GGA-PBEsol gives TaNbTiN<sub>3</sub> [P-62c] a volume of 10.9 Å³/atom.

GGA-PBE predicts that Ga6N5P [Cm] (+1% biaxial strain in the (001) plane) has a longest distance from N to its first shell of neighbours of 2.060 Å and a strain normal to the (001) plane of -0.707 %.

GGA-PBE predicts that CrVO4-type PVO<sub>4</sub> (remark: not the ground state) has a net magnetic moment of 0.33 μB/atom.

GGA-PBE gives Cs4BiNbCl12 [P-3m1] a hole mass (harmonic mean over directions) of 3.138 m_e.

revPBE predicts that Fe4N [Pm-3m] has a density of states within about 0.2 eV of the Fermi level of 1.285 states/eV per atom, a spin polarisation near the Fermi level of -35.32 % and a largest spin moment on one atom of 2.867 μB. Experiment gives it an ordered moment of 2 μB (for Fe, face-centre site next to N, approximate).

GGA-PBE gives CuZn<sub>5</sub>O<sub>6</sub> [P-4m2] a formation energy of -1.24 eV/atom.

revPBE+D3(BJ) predicts that hcp elemental silver [P6<sub>3</sub>/mmc] has a lowest optical phonon at the zone centre (negative if imaginary) of 73.94 cm⁻¹.

rev-vdW-DF2 gives CdSnO<sub>2</sub> [P4mm] (under an applied pressure of 3 GPa) a theoretical band gap of 0.33 eV.

GGA-PBE predicts that BaSrZr<sub>2</sub>O<sub>6</sub> [P4/mmm] ((110) plane strained biaxially by -0.8%) has a mean electron effective mass of 0.50 m_e.

LDA predicts that Ac<sub>2</sub>ZnSn [Fm-3m] has a formation energy of -0.44 eV/atom.

r²SCAN gives Si [C2/m] (-0.8% biaxial strain in the (001) plane) a theoretical band gap of 0.47 eV. In the lab, unstrained Si (phase not stated) shows a band gap of 1.12 eV (indirect, intrinsic).

SCAN predicts that W<sub>3</sub>MoSe<sub>2</sub>Te<sub>6</sub> [Pm] (remark: doubtful: it includes the strain energy of another functional's geometry) has a formation energy of -0.20 eV/atom.

LDA predicts that GaB<sub>3</sub>PSb<sub>2</sub>As [Pm] has a volume of 16.8 Å³/atom.

vdW-DF-cx gives VSnTe<sub>4</sub> [P2/m] (remark: not the ground state) a density of states within about 0.2 eV of the Fermi level of 0.798 states/eV per atom, a spin polarisation near the Fermi level of 30.53 % and a largest spin moment on one atom of 1.090 μB.

MACE-MPA-0 (machine-learned potential) gives VRuS4 [P21/c] (at 5 GPa) a volume of 15.2 Å³/atom.

GGA-PBE gives Ir2NiCoAl8 [C222] a formation energy of -0.53 eV/atom.

SevenNet-l3i5 (machine-learned potential) gives CrMoN2 [P-3m1] (-3% biaxial strain in the (10-10) plane) an energy relative to the unstrained cell of 26.67 meV/atom and a mean in-plane stress, positive in tension of -14.54 GPa.

GGA-PBE gives CrRuPt2Cd2 [R3m] (remark: doubtful) a net magnetic moment of 0.34 μB/atom.

GGA-PBEsol predicts that V<sub>2</sub>WTiO<sub>8</sub> [Pm] (using the Hf<sub>2</sub>WTiO<sub>8</sub> cell parameters) has a density of states within about 0.4 eV of the Fermi level of 0.426 states/eV per atom, a spin polarisation near the Fermi level of 71.85 % and a largest spin moment on one atom of 1.685 μB.

CHGNet 0.3.0 (machine-learned potential) predicts that infinite-layer CaFeO<sub>2</sub> [P4/mmm] (using the CaCuO<sub>2</sub> cell parameters) has an elastic constant C44 of 20.48 GPa, a Poisson's ratio (Hill average) of 0.358, a longitudinal speed of sound in a polycrystal of 6.664 km/s, a transverse speed of sound in a polycrystal of 3.137 km/s and an elastic Debye temperature of 459.0 K.

MACE-MPA-0 (machine-learned potential) gives MgZnO2 [R-3m] a lowest optical phonon at the zone centre (negative if imaginary) of 103.9 cm⁻¹.

PET-OMAD-S+D3(BJ) (machine-learned potential) predicts that SiO2 [C2/c] (-2.25% uniaxial strain along [100], other dimensions held) has an energy relative to the unstrained cell of 1.839 meV/atom and a uniaxial stress, positive in tension of -1.869 GPa.

GGA-PBEsol gives Co<sub>2</sub>IrSi<sub>6</sub> [P-3m1] a formation energy of -0.56 eV/atom.

r²SCAN gives Cu<sub>3</sub>BiPAs<sub>2</sub> [P-6m2] a theoretical band gap of 0.00 eV.

GGA-PBEsol predicts that a freestanding sheet of indium monotelluride (InTe) (using the InSe cell parameters) has an electron affinity of 3.73 eV.

LDA predicts that omeiite (OsAs<sub>2</sub>) [Pnnm] has a lowest optical phonon at the zone centre (negative if imaginary) of 130.4 cm⁻¹.

PET-OMat-S (machine-learned potential) predicts that germanium-IV has a volume of 21.8 Å³/atom. In experiments on Ge (Fd-3m), the volume is 22.64 Å³/atom (298 K, diffraction).

revPBE gives GaTaC<sub>2</sub> [P3m1] a formation energy of 0.33 eV/atom.

rev-vdW-DF2 predicts that ScGe2SbTe5 [P3m1] (remark: doubtful) has a mean electron effective mass of 0.26 m_e.

GGA-PBEsol predicts that RuCo2NiSi8 [Cm] (at 8 GPa) has a volume of 12.7 Å³/atom.

GFN1-xTB (tight binding) gives ordered Sn<sub>0.5</sub>Ge<sub>0.5</sub> [P3m1] (-3.6% axial strain in the [0001] direction) an energy relative to the unstrained cell of 9.249 meV/atom and a uniaxial stress, positive in tension of -2.630 GPa.

MACE-MPA-0 (machine-learned potential) gives Si<sub>2</sub>TiO<sub>6</sub> [I4/mmm] a formation energy of -2.16 eV/atom.